AlSbSiB₃N₃Te (No. 143) | r²SCAN+rVV10 | cell volume per atom 18.9 Å^3/atom
NaAl₄W₃Re₄O₂₇ (No. 7) | r2SCAN meta-GGA | cell volume per atom 13.0 Å^3/atom
SiC (silicon carbide) (No. 62) | HSE06 hybrid DFT | cell volume per atom 10.6 Å^3/atom [measured: SiC (27-layer polytype, R3m): volume = 10.34 Å³/atom (diffraction)]
K₂NaAgAl₄S₈ (No. 19) | r²SCAN+rVV10 | cell volume per atom 22.5 Å^3/atom